Computed values

| formula | space group | case | functional | result | lab value |
|---|---|---|---|---|---|
| antifluorite Be2B | - | - | rev-vdW-DF2 | energy of formation 0.02 eV per atom | formation enthalpy -16.7 kcal/mol (298 K) |
| tetragonal BiCuOSe | P4/nmm | structure from r2SCAN relaxation | HLE17 | calculated band gap 0.82 eV | band gap 0.84 eV (tetragonal ZrSiCuAs-type, powder, UV-Vis-NIR diffuse reflectance) |